Computed values

formula & symmetry & case & method & remark & result & measured \\
\hline
Mo1 Ta1 W4 & P$\bar{3}$m1, #164 & neutral tungsten on the tantalum site, 36 atoms per supercell, pure elements as reference & r2SCAN & - & E$_f$ 0.41 eV & - \\
In1 N4 Sc1 Y2 & C2/m, #12 & cadmium-for-indium substitution, sublattice concentration 1/4 & HSE06 & - & substitution energy E$_{sub}$ 2.08 eV & - \\
Ge1 S1 Se7 Sn3 & Cm, #8 & isolated sheet, 2L & HSE06+D3 & doubtful & CBM depth below vacuum 5.19 eV & - \\
Ba1 Ge1 O6 Os1 & P312, #149 & neutral copper in an interstitial position, 27-atom host supercell & HSE06 & doubtful: differences from other cells or methods may come from unequal k-meshes, smearings or other settings & largest atomic spin magnetic moment 0.975 μ_B & - \\
Fe5 Ga1 & C2/m, #12 & (100) surface plane, t$_{film}$ = 10.4 Å & PBEsol & - & net magnetic moment μ 1.93 μ_B/atom & - \\
Ge1 Ir1 & Pnma, #62 & - & LDA & - & atomic volume 15.4 Å3/atom & volume = 15.37 Å³/atom (diffraction) \\
La2Pt3AuSi4 & P-4m2 & neutral Pt-on-Si antisite (site 1 of 3), 30-atom cell & r2SCAN+rVV10 & - & mean density of states in a window of roughly ±0.4 eV centred on E$_F$ 0.465 states/eV per atom & - \\
Si3 Y4 & I$\bar{4}$3d, #220 & - & r2SCAN & doubtful: the average over energy may be far from the value at the Fermi level itself, and can even change the other way & mean density of states in a window of roughly ±0.4 eV centred on E$_F$ 0.388 states/eV per atom & - \\